crystal & space group & system & measured & functional & remark & result \\
\hline
orthorhombic Ag$_3$PSe$_4$ & Pmn2$_1$ & - & - & DFT-r2SCAN & - & cell length a 7.953 angstrom; cell parameter along the b axis 7.336 angstrom; unit cell dimension c 6.673 angstrom; density 5.719 g/cm^3; mean nearest-neighbour distance 2.373 angstrom; smallest first-neighbour distance of silver 2.601 angstrom \\
Zr3AlN & Cmcm & -1.5% uniaxial strain along [001] & Zr3AlN (Cmcm): a = 3.369, b = 11.498, c = 8.982 Å (single crystal, single-crystal X-ray diffraction, on the paper's own axes) & DFT-r2SCAN & - & cell length a 3.383 angstrom; cell parameter along the b axis 11.61 angstrom; unit cell dimension c 8.853 angstrom; density 6.014 g/cm^3; mean nearest-neighbour distance 2.392 angstrom; smallest first-neighbour distance of zirconium 2.271 angstrom \\
LiAlSe2 (lithium aluminum selenide) & Fdd2 & - & - & DFT-HSE06 & doubtful: a label or description may not fit the structure that was computed & cell length a 8.296 angstrom; cell parameter along the b axis 8.294 angstrom \\
tetragonal Pd$_7$V & I4/mmm & (110)-plane biaxial strain: +2% & - & DFT-r2SCAN & - & cell length a 3.920 angstrom; unit cell dimension c 15.65 angstrom; density 10.99 g/cm^3; mean nearest-neighbour distance 2.704 angstrom; smallest first-neighbour distance of vanadium 2.698 angstrom; largest V–ligand distance in the first coordination shell 2.820 angstrom \\
monoclinic C$_{18}$H$_{14}$N$_2$S$_4$ & P2$_1$/c & - & a = 8.506, b = 13.054, c = 7.966 Å (295 K, X-ray diffraction, on the paper's own axes) & r2SCAN+D3(BJ) & - & cell length a 8.430 angstrom; cell parameter along the b axis 12.85 angstrom; unit cell dimension c 7.912 angstrom; density 1.538 g/cm^3; mean nearest-neighbour distance 1.250 angstrom; angle between the a and c axes of the conventional cell 103.1 deg \\
monoclinic C$_7$H$_8$S & P2$_1$ & (010)-plane biaxial strain: +3.6% & - & r2SCAN+D3(BJ) & - & cell length a 5.683 angstrom; cell parameter along the b axis 4.632 angstrom; unit cell dimension c 12.90 angstrom; density 1.223 g/cm^3; mean nearest-neighbour distance 1.137 angstrom; smallest first-neighbour distance of hydrogen 1.083 angstrom \\
trigonal HfSe$_4$Sn & P$\bar{3}$m1 & - & - & r2SCAN+D3(BJ) & - & cell length a 3.785 angstrom; unit cell dimension c 12.45 angstrom; density 6.594 g/cm^3; mean nearest-neighbour distance 2.686 angstrom; smallest first-neighbour distance of tin 2.701 angstrom; largest Sn–ligand distance in the first coordination shell 2.701 angstrom \\
rhombohedral Pb$_6$SSe$_6$Sn & R3m & - & - & DFT-PBEsol & - & cell length a 4.279 angstrom; unit cell dimension c 73.40 angstrom; density 7.996 g/cm^3; mean nearest-neighbour distance 3.015 angstrom \\